Simulation summary

Within PBE+D3(BJ), SnVS4 in P3m1, no. 156 ((0001) biaxial strain, ε = -0.75%) is found to have a largest atomic spin magnetic moment of 1.089 μ_B, an E(ε) − E(0) of 1.278 meV atom⁻¹ and an average in-plane stress (tensile positive) of -1.278 GPa.
Cr3NbN4 in P4/mmm was studied in DFT-PBE (remark: doubtful), where its largest atomic spin magnetic moment equals 2.291 μ_B.
Within PBE+U, Ir3MnO4F6 in Fm-3m, no. 225 is found to have a largest atomic spin magnetic moment of 4.730 μ_B.
Within DFT (r2SCAN), perovskite potassium nickel trifluoride ((001) biaxial strain, ε = +0.75%) (remark: not the ground state) is found to have a largest atomic spin magnetic moment of 1.801 μ_B, an E(ε) − E(0) of 0.561 meV atom⁻¹ and an average in-plane stress (tensile positive) of 1.367 GPa. In experiments on unstrained KNiF3 (cubic, Pm-3m), the ordered moment is 2.2 μB (for Ni, 4.2 K).
Fe2NaF6 in P4_2/mnm, no. 136 was studied in PBE+U, where its largest atomic spin magnetic moment equals 4.140 μ_B.
Within PBE+U, NiMn2Cs3F9 in R-3m, no. 166 is found to have a largest atomic spin magnetic moment of 4.660 μ_B.
Cr2NaKF8 in Immm, no. 71 was studied in DFT-PBE, where its largest atomic spin magnetic moment equals 2.763 μ_B.
VCoP2O8 in P2_1/m, no. 11 was studied in DFT (r2SCAN), where its largest atomic spin magnetic moment equals 2.760 μ_B.
Within DFT-PBEsol, FeLiTl2F6 in P-3m1, no. 164 is found to have a largest atomic spin magnetic moment of 4.040 μ_B.
Within optB88-vdW+U, CoMnC2O6 in R-3, no. 148 is found to have a largest atomic spin magnetic moment of 4.591 μ_B.
manganese(II) selenide in R-3m, no. 166 was studied in DFT-PBEsol, where its largest atomic spin magnetic moment equals 3.979 μ_B.
vanadyl molybdate in P4/n, no. 85 (sheared by +2.4% between the [001] and [110] axes) was studied in DFT (r2SCAN), where its largest atomic spin magnetic moment equals 0.967 μ_B, its E(ε) − E(0) equals 0.685 meV atom⁻¹ and its σ_shear equals 0.681 GPa. Experimentally, unstrained VMoO5 (P4/n) has an ordered moment of 0.41 μB (for V, 2 K, neutron powder diffraction).
VSiO4 in I4_1md, no. 109 was studied in AM05, where its largest atomic spin magnetic moment equals 0.998 μ_B.
Within PBE+U, Ni2MgCs3F9 in P6_3/mmc, no. 194 is found to have a largest atomic spin magnetic moment of 1.840 μ_B.
Fe3Li3TeO8 in R-3m, no. 166 (-0.8% [0001] uniaxial strain) was studied in r²SCAN+rVV10, where its largest atomic spin magnetic moment equals 3.836 μ_B.
Within DFT-PBEsol, PdCuNa4F8 in P-1, no. 2 ((001) biaxial strain, ε = -1.2%) is found to have a largest atomic spin magnetic moment of 0.697 μ_B, an E(ε) − E(0) of 0.790 meV atom⁻¹ and an average in-plane stress (tensile positive) of -0.839 GPa.
Within PBE+U, InCuF4 in Cmmm, no. 65 is found to have a largest atomic spin magnetic moment of 0.132 μ_B.
FeCa3N3 in P6_3/m, no. 176 was studied in SCAN, where its largest atomic spin magnetic moment equals 2.058 μ_B.
V2BaNa2O7 in Cmcm, no. 63 was studied in PBE+U, where its largest atomic spin magnetic moment equals 0.000 μ_B.
Within PBE+U, Co2S3O8 in C2/c is found to have a largest atomic spin magnetic moment of 2.740 μ_B.
VNi2ScO6 in P2_1/m, no. 11 was studied in DFT (r2SCAN), where its largest atomic spin magnetic moment equals 1.650 μ_B.
Within DFT-PBE, iron diantimonide in Pnnm, no. 58 is found to have a largest atomic spin magnetic moment of 1.064 μ_B.
Within vdW-DF-cx, nickel thiophosphate in C2/m, no. 12 ((001) biaxial strain, ε = +3%) is found to have a largest atomic spin magnetic moment of 1.040 μ_B. In the lab, unstrained NiPS3 (monoclinic layered honeycomb, C2/m) shows an ordered moment of 1.05 μB (for Ni, quoted from earlier experiment).
An isolated sheet of chromium thiophosphate was studied in DFT (LDA), where its largest atomic spin magnetic moment equals 2.602 μ_B.
Within DFT (r2SCAN), LiLa4MnO8 in Cmmm is found to have a largest atomic spin magnetic moment of 3.580 μ_B. When LiLa4MnO8 (alloy, I4/mmm) is measured, the ordered moment is 3.61 μB (for Mn, 2 K, neutron powder diffraction).
InGdLi2 in Fm-3m, no. 225 was studied in DFT-PBEsol, where its largest atomic spin magnetic moment equals 7.003 μ_B.
Within DFT-PBEsol, Mg2MnS3 in I-4m2, no. 119 is found to have a largest atomic spin magnetic moment of 3.810 μ_B.
AgCrSe2 in R3m was studied in DFT (LDA), where its largest atomic spin magnetic moment equals 3.204 μ_B. When it is measured, the ordered moment is 2.58 μB (layered R3m, ordered Ag, for Cr, 1.5 K, neutron powder diffraction).
Fe6Ta7B8 in P6/m, no. 175 was studied in DFT-PBE, where its largest atomic spin magnetic moment equals 0.980 μ_B.
InAgPdFe in F-43m, no. 216 was studied in DFT-PBEsol, where its largest atomic spin magnetic moment equals 3.017 μ_B.
Within PBE+U, PbGa5EuBa4 in Amm2, no. 38 is found to have a largest atomic spin magnetic moment of 6.770 μ_B.
Within PBE+U, V3CoCaO10 in P-1, no. 2 is found to have a largest atomic spin magnetic moment of 2.970 μ_B.